Computed values

orthorhombic AuLaSe2 (Pnnm, #58); DFT-PBEsol; volume per atom: 27.3 Å³/atom
triclinic VNbHf4Se6Te6 (P1, #1); rVV10; volume per atom: 27.7 Å³/atom
tetragonal GaHg2AgTe4 (I-42m, #121), -0.75% (001) biaxial strain; DFT (r2SCAN); volume per atom: 32.9 Å³/atom
tetragonal WHfO4 (P4/nmm, #129); DFT-PBEsol; volume per atom: 10.2 Å³/atom
rhombohedral In4Te2SeS (R3m, #160), +2.25% (0001) biaxial strain; vdW-DF3-opt1; volume per atom: 31.8 Å³/atom
rhombohedral ordered In0.75Al0.25P (R-3m, #166); PET-OMat-S (machine-learned potential); volume per atom: 19.9 Å³/atom
tetragonal Rh6CrLa (P4/mmm, #123); hybrid DFT (HSE06); volume per atom: 15.0 Å³/atom
orthorhombic AlCuNiRh (Pmmm, #47); DFT (LDA); volume per atom: 11.7 Å³/atom
tetragonal Co2Fe3Mn2 (I4mm, #107); DFT-PBEsol (remark: doubtful); volume per atom: 10.4 Å³/atom
KCoF3 (P4/mmm), +1.5% uniaxial strain along [001]; DFT (r2SCAN); volume per atom: 13.2 Å³/atom; vs measured: unstrained KCoF3 (Pm-3m): volume 13.49 Å³/atom (diffraction)
wadsleyite-type Zn2SiO4, -1.5% (001) biaxial strain; DFT (r2SCAN); volume per atom: 9.8 Å³/atom; vs measured: unstrained Zn2SiO4 (Imma): volume 9.90 Å³/atom (diffraction)
monoclinic C6H3F3 (C2/c, #15), under 3 GPa; r2SCAN+D4; volume per atom: 9.1 Å³/atom; vs measured: C6H3F3 (C2/c) at ambient pressure: volume 11.65 Å³/atom (233 K, diffraction)
tetragonal ZnMnLa2As2S2 (P-4m2, #115), +1% (100) biaxial strain; MACE-MPA-0 (machine-learned potential); volume per atom: 23.2 Å³/atom
Co4Ni3Pd (P-6m2); EAM (force field); volume per atom: 11.6 Å³/atom
rhombohedral CoLa2MgO6 (R-3, #148); DFT (r2SCAN); volume per atom: 11.4 Å³/atom
tetragonal Al3Ir8CoTi4 (P4/mmm, #123), under 8 GPa; DFT (r2SCAN); volume per atom: 13.7 Å³/atom